Simulation summary

cubic cadmium telluride; DFT-PBE; mean atomic volume 35.9 Å³ per atom [experiment: volume 34.01 Å³/atom (diffraction)]